When a Cr dopant on a Ni site (CrNi) in La₂NiPtO₆ in C2/m, monoclinic (1 in 4) is calculated with GGA-PBEsol (remark: not the ground state; doubtful: two programs disagree under PBEsol), the largest local magnetic moment (spin contribution) is 2.313 Bohr magnetons.
We ran HSE12 on a neutral N interstitial in Mg14MnGa in P-6m2 (48-atom cell) and found that its largest local magnetic moment (spin contribution) is 4.681 Bohr magnetons.
We ran GGA-PBEsol on magnesium ferrite (MgFe₂O₄) in P2/m, monoclinic (remark: doubtful: a label or description may not fit the structure that was computed) and found that its largest local magnetic moment (spin contribution) is 3.232 Bohr magnetons. In the lab, MgFe2O4 (spinel, Fd-3m) shows an ordered moment of 3.89 μB (for Fe, Fe3+ on tetrahedral A site, 14 mol% Mg on A sites, neutron diffraction).
When RaMn₂O₃ in C2/m, monoclinic is calculated with r2SCAN+rVV10, the largest local magnetic moment (spin contribution) is 4.112 Bohr magnetons.
When FrRuF₆ (112̄0) in R3̄m, rhombohedral (8.1 Å film) is calculated with r2SCAN+D3(BJ), the largest local magnetic moment (spin contribution) is 1.826 Bohr magnetons.
We ran HSE on SrIrCoO₆ (112̄0) in P312, trigonal (10.1 Å film) and found that its largest local magnetic moment (spin contribution) is 2.063 Bohr magnetons.
When Yb₂FeS₄ in I4₁/amd, tetragonal is calculated with HSE (remark: 4f moments left out), the largest local magnetic moment (spin contribution) is 3.483 Bohr magnetons.
When the (010) surface of Sr2InReO6 in P21/c (11.5 Å film) is calculated with HSE, the largest local magnetic moment (spin contribution) is 1.080 Bohr magnetons.
When the (110) surface of RbUAuTe3 in Cmcm (4.2 Å film) is calculated with r²SCAN, the largest local magnetic moment (spin contribution) is 2.404 Bohr magnetons.
When LiGdO₂ in Pnma, orthorhombic is calculated with HLE17, the largest local magnetic moment (spin contribution) is 6.642 Bohr magnetons.
When CoSnF₆ (101̄0) in R3̄, rhombohedral (7.6 Å film) is calculated with HSE, the largest local magnetic moment (spin contribution) is 2.721 Bohr magnetons.
When MgTl₂MnF₆ in Fm3̄m, cubic is calculated with SOGGA, the largest local magnetic moment (spin contribution) is 4.554 Bohr magnetons.
We ran r2SCAN+rVV10 on Ba2LaRuO6 in R-3 (remark: not the ground state) and found that its largest local magnetic moment (spin contribution) is 1.803 Bohr magnetons. In experiments on Ba2LaRuO6 (P-1), the ordered moment is 1.96 μB (powder, for Ru, neutron diffraction).
When CmO₂ (111) in Fm3̄m, cubic (9.3 Å film) is calculated with HSE, the largest local magnetic moment (spin contribution) is 5.876 Bohr magnetons.
We ran LDA on Ca₂LaRuO₆ in R3̄, rhombohedral and found that its largest local magnetic moment (spin contribution) is 1.917 Bohr magnetons.
When a neutral H interstitial defect (Hᵢ) in AlBr₄ in P1̄, triclinic (30-atom cell) is calculated with HSE06+D3(BJ) (remark: doubtful: differences from other cells or methods may come from unequal k-meshes, smearings or other settings), the largest local magnetic moment (spin contribution) is 0.368 Bohr magnetons.
When Ba₄Ca₂FeRuSe₁₂ in C2/m, monoclinic is calculated with SOGGA, the largest local magnetic moment (spin contribution) is 3.006 Bohr magnetons.
When Cd₁₂Hg₄PS₁₅ in Imm2, orthorhombic is calculated with GGA-PBEsol (remark: doubtful), the largest local magnetic moment (spin contribution) is 0.103 Bohr magnetons.
We ran r²SCAN on Na₂CrF₄ (010) in P2₁/c, monoclinic (9.4 Å film) and found that its largest local magnetic moment (spin contribution) is 3.259 Bohr magnetons.
When Y₂CuS₂Te₂O₁₄ in P1̄, triclinic is calculated with GGA-PBEsol, the largest local magnetic moment (spin contribution) is 0.615 Bohr magnetons.
We ran rVV10 on CoC₄N₂H₄Cl₂ in Cmmm, orthorhombic and found that its largest local magnetic moment (spin contribution) is 0.880 Bohr magnetons.
When Ag₂Cr₂TiSe₆ in P3̄1m, trigonal is calculated with HSE, the largest local magnetic moment (spin contribution) is 3.160 Bohr magnetons.
When 1T-Li₂NiO₂ (0001) (9.9 Å film) is calculated with r²SCAN, the largest local magnetic moment (spin contribution) is 1.621 Bohr magnetons.
When Ba₃Ni₂O₆ (101) in I4/mmm, tetragonal (3.8 Å film) is calculated with HSE, the largest local magnetic moment (spin contribution) is 0.975 Bohr magnetons.